formula & symmetry & system & method & result & measured \\
\hline
BaBi2O4 & C2/m & gap: own, wavelength: 532, pitch: 239, height: 266 & r2SCAN with the gap of HSE06, with independent particles & film refractive index at 532 nm 2.04; thin-film extinction coefficient (k) at λ = 532 nm 0.00 & - \\
AgHg2GaSe4 & I-42m, tetragonal & - & DFT (r2SCAN) & mass per unit volume 6.84 g/cm^3; energy relative to the most stable decomposition products 5 meV/atom; cohesive energy 2.49 eV atom⁻¹ & - \\
CdSc2S4 thiospinel & - & - & hybrid DFT (HSE06) & theoretical min. direct gap 1.97 eV; theoretical Eg^SOC 1.94 eV; mass per unit volume 3.51 g/cm^3; energy relative to the most stable decomposition products -23 meV/atom & band gap 2.3 eV (spinel), optical gap 2.3 eV (spinel, optical absorption) \\
TaV2W2Si10 & I4/mmm & - & r2SCAN, from the optical spectrum & Drude plasma frequency 3.55 eV & - \\
ZnNiMnO4 & Imma, orthorhombic & - & r2SCAN+U & formation energy from the elements -1.69 eV atom⁻¹ & - \\
Ti2GaN & P63/mmc, hexagonal & - & DFT (PBEsol) & bulk modulus 172 GPa & bulk modulus 189 GPa (powder, synchrotron XRD in a diamond anvil cell to 50 GPa) \\
Y3S4 & R3m, rhombohedral & - & r2SCAN, for the best-conducting or the mean polarisation & interband onset energy (interband ε₂ = 1, best-conducting or average polarisation) 1.23 eV; energy of the first plasmon for the polarisation of highest conductivity or averaged over polarisations 1.22 eV & - \\
BiSbSe3 & Pnma, orthorhombic & (100) facet & r2SCAN+rVV10 & ionization potential 5.46 eV & - \\
L12 AgAu3 & - & - & r2SCAN+rVV10 & mass per unit volume 16.95 g/cm^3; energy relative to the most stable decomposition products -11 meV/atom; cohesive energy 3.71 eV atom⁻¹; D(EF) 0.26 per eV per atom & - \\
Si2Se & Cmcm & - & optB86b-vdW & net magnetic moment μ 0.00 μB per atom & - \\
Fe7Co2 & P-3m1 & - & DFT (r2SCAN) & formation energy from the elements -0.11 eV atom⁻¹ & - \\
BaIn5 & P6/mmm & - & DFT (r2SCAN) & relative width of the superconducting gap distribution on the Fermi surface (r2SCAN functional) 23 %; clean-limit coherence length (r2SCAN) 96 nm; clean-limit London penetration depth (r2SCAN) 52 nm; r2SCAN-calculated λ × mean-squared phonon energy 64 meV²; logarithmic average phonon frequency ω_log in r2SCAN 5.9 meV & - \\
NbPd7 & I4/mmm, tetragonal & - & DFT (r2SCAN) & bulk modulus 194 GPa & - \\
AgCd7 & Fm-3m, cubic & - & DFT (r2SCAN) & net magnetic moment μ 0.00 μB per atom & - \\
SrGa2S4 & Cccm, orthorhombic & - & r2SCAN+rVV10 & bulk modulus 42 GPa & - \\
Pd3S2 & R32, rhombohedral & - & isotropic Eliashberg theory in r2SCAN & isotropic Eliashberg Tc 0.0 K & - \\
ZrGeTe4 & Cmc21, orthorhombic & - & r2SCAN+rVV10 & formation energy from the elements -0.60 eV atom⁻¹ & - \\
Al2Si2O7 & C2/c, monoclinic & - & DFT (r2SCAN) & high-frequency dielectric constant 2.71; frequency of the lowest-lying optical mode 131 1/cm; maximum phonon frequency ω_max at Γ (with NAC) 1181 1/cm & - \\
CsLaZnTe3 & Cmcm & - & r2SCAN+rVV10 & theoretical VBM–CBM gap 1.92 eV & band gap 2.12 eV (orthorhombic, approximate) \\
HfSnO4 & P2/c, monoclinic & - & r2SCAN, of the electrons alone, at long wavelengths & birefringence 0.057; refr. index 2.057 & - \\
BaSrNBr & R-3m, rhombohedral & - & hybrid DFT (HSE06) & V/N 26.8 Å3/atom & - \\
Ga4Se3S2 & C2/m, monoclinic & - & a calculation of the electrons' pair interaction (RPA screening on LDA's bands, with Morel-Anderson retardation) & renormalized Coulomb parameter μ* at a phonon frequency of 25 meV 0.08 & - \\
La2PtGe & Amm2, orthorhombic & spin-orbit: if heavy & Eliashberg theory (on r2SCAN's linear response, with PBEsol's spin-orbit correction) & superconducting critical temperature Tc (isotropic Migdal–Eliashberg, r2SCAN, with any spin–orbit coupling correction) 0.0 K; Tc (anisotropic Eliashberg, r2SCAN, any SOC correction included) 0.0 K; electron-phonon mass enhancement parameter λ at the r2SCAN level, after any spin-orbit coupling correction 0.30; Allen-Dynes logarithmic average frequency ωln (r2SCAN, any SOC correction included) 9.4 meV; electronic heat capacity coefficient calculated with r2SCAN, after any correction for spin-orbit interaction 4.62 mJ/(mol K²); twice the first moment of the Eliashberg function α²F(ω) 40.8 meV² & - \\
BiIn4Te3 & I4/mmm, tetragonal & - & r2SCAN+rVV10 & net magnetic moment μ 0.00 μB per atom & - \\
β-Er2Si2O7 & - & - & DFT (r2SCAN) & max. principal κL (300 K, BTE, r2SCAN) 10.98 W/mK & - \\
BaCuTe2 & P4/nmm & (001) surface & DFT (r2SCAN) & surface energy γ 0.20 J m⁻² & - \\
Cu15Si4 & I-43d & - & r2SCAN, for the best-conducting or the mean polarisation & energy of the first plasmon for the polarisation of highest conductivity or averaged over polarisations 18.75 eV & - \\
CaAg & Cmcm, orthorhombic & (150) facet & r2SCAN+rVV10 & workfunction 3.03 eV & - \\
KSmB12 & Fm-3m & - & DFT (PBEsol) & bulk modulus 157 GPa & - \\
Hf4C3Sb & P63/mmc, hexagonal & - & r2SCAN+rVV10 & net magnetic moment μ 0.00 μB per atom & - \\
Ag2Al2SeS3 & C2 & (101) surface & DFT (r2SCAN) & surface energy γ 0.57 J m⁻² & - \\
Lu3InS6 & Cmc21, orthorhombic & - & r2SCAN+rVV10 & max. principal κL (300 K, BTE, r2SCAN) 3.38 W/mK & - \\